Simulation summary

Within MACE-MPA-0 (machine-learned potential), Cu7Fe (Fm-3m) (remark: not the ground state) is found to have a polycrystalline P-wave velocity of 4.744 km s⁻¹, a transverse wave speed cT in a polycrystalline solid of 2.298 km s⁻¹ and a θD from the mean sound velocity of 334.7 K.

tetragonal CdBa4O5 (I4/m) was studied in PBEsol (remark: without LO-TO splitting), where its highest-frequency Γ mode without LO–TO splitting equals 337 cm-1.

tetragonal Ni4PtCo2Mn (P4/mmm) was studied in MACE-MPA-0 (machine-learned potential), where its V/N equals 12 Å3/atom.

Within PBEsol, trigonal Bi2MgO6 (P-31m) is found to have an average electron effective mass of 0.16 m0.

Within r2SCAN, tetragonal Pt4Cu3Co (P4/mmm) is found to have a V/N of 13 Å3/atom.

Within r2SCAN, tetragonal GaTlIr2Fe2Hf2 (P-4m2) is found to have a V/N of 15 Å3/atom.

Experiment gives C22H14N2 (P21/c) at ambient pressure a volume of 9.59 Å³/atom (293 K, diffraction). monoclinic C22H14N2 (P21/c) (at a pressure of 3 GPa) was studied in rVV10, where its V/N equals 8 Å3/atom.

Within PBEsol, Ba2Ag4In3Ga (P-4m2) (-0.5% uniaxial strain along [110]) is found to have a DOS within ~0.2 eV of EF of 0.675 states/eV per atom, an energy relative to the unstrained structure of 0.046 meV per atom and a uniaxial stress (+ tensile, − compressive) of -0.085 GPa.